DFT results

Compound	Symmetry	System	Theory	Remark	Result	lab value
uranium trisilicide (USi3)	Pm-3m, cubic	-	DFT-r2SCAN	-	V/N 16.1 Å3/atom	volume = 16.36 Å³/atom (diffraction)
Mo3Fe	Pm-3n, cubic	on the lattice of V3Fe	DFT-PBEsol	doubtful: two programs disagree under PBEsol	net spin moment 0.12 μB per atom	-
SrLaRu2Pb2	P4mm, tetragonal	-	PET-OMAD-S (machine-learned potential)	-	wavenumber of the lowest-lying optical phonon at the Brillouin zone centre (negative if imaginary) 50.79 cm^-1	-
fluorite-type gold dialuminide	-	-1% uniaxial strain along [110]	DFT-PBEsol	-	average DOS within approximately ±0.2 eV of the Fermi level 0.304 states/eV per atom; average vF 10.85 10⁵ m/s; strain energy Es 0.495 meV/atom; uniaxial stress (tension positive) -0.919 GPa	-
ordered CdS0.6Te0.4	Imm2, orthorhombic	+1.5% biaxial strain in the (010) plane	Stillinger-Weber (force field)	-	V/N 28.8 Å3/atom	-
MnCoPd2Pt8	I4mm, tetragonal	-	PBEsol+DMFT	-	largest long-lived d-shell local moment in the paramagnetic state 3.965 μB; highest instantaneous on-site magnetic moment of the d electrons 4.065 μB	-
In7GaP2As6	Pmm2	+2% biaxial strain in the (001) plane, other dimensions held	DFT-r2SCAN	-	mean NN distance 2.592 Å; shortest As nearest-neighbour distance 2.512 Å; longest As–X distance (X = first-shell neighbor) 2.697 Å	-
NaAgC2N2	R-3m, rhombohedral	-	DFT-HSE06	-	calculated direct band gap 3.797 eV; median optical transition energy E_med 8.845 eV	-
MgPb2SnTe4	P2/m	-	DFT-PBEsol	-	formation energy per atom -0.45 eV atom⁻¹	-
TiTaFeNi	F-43m, cubic	-	DFT-r2SCAN	doubtful	V/N 13.9 Å3/atom	-
Co4Ni3	I4/mmm, tetragonal	-	DFT-r2SCAN	-	polycrystalline transverse sound velocity 3.426 km s⁻¹; θD^el 516.7 K	-
Sc2Te	P63mc	-	SCAN	-	average DOS within approximately ±0.2 eV of the Fermi level 1.335 states/eV per atom	-
MnPb3O8	R-3m	-	ωB97X	-	net spin moment 0.25 μB per atom	-
InGaAl4Sb4As2	Cm, monoclinic	-	DFT-HSE06	-	calculated direct band gap 0.797 eV	-
Pb3Sn2SSe4	R3m	-	DFT-HSE06	-	calculated bandgap 0.34 eV	-
RuAgF6	R-3, rhombohedral	+2.4% uniaxial strain along [0001]	DFT-PBEsol	-	max. atomic spin moment ms 1.978 μB; strain energy Es 0.370 meV/atom; uniaxial stress (tension positive) 0.405 GPa	-
Ta2MoS4Te2	P3m1	-	rev-vdW-DF2	-	average DOS within approximately ±0.2 eV of the Fermi level 0.686 states/eV per atom	-
HfRh5Ni2	I4/mmm	-	DFT-PBEsol	-	average DOS within approximately ±0.2 eV of the Fermi level 1.343 states/eV per atom	-
In2Al2PAs3	Cmmm, orthorhombic	-	DFT-PBEsol	-	average DOS within approximately ±0.2 eV of the Fermi level 0.468 states/eV per atom	-
CrAuPd6	P4/mmm	-	DFT-HSE06	not the ground state	average DOS within approximately ±0.2 eV of the Fermi level 0.635 states/eV per atom; near-EF spin polarization 56.69 %; max. atomic spin moment ms 3.596 μB	-
Ti2Pt3Rh3	R-3m, rhombohedral	-	DFT-PBEsol	-	formation energy per atom -0.81 eV atom⁻¹	-
La2Al2Pb3Ge	P3m1, trigonal	+1.6% uniaxial strain along [11-20], other dimensions held	PET-OMAD-S (machine-learned potential)	-	strain energy Es 1.419 meV/atom; uniaxial stress (tension positive) 1.017 GPa	-
MgCdZn2O4	R3m	+1% biaxial strain in the (11-20) plane	MACE-MPA-0 (machine-learned potential)	-	V/N 13.5 Å3/atom	-
TaMnPt2	I4/mmm, tetragonal	-	DFT (LDA)	-	V/N 14.3 Å3/atom	-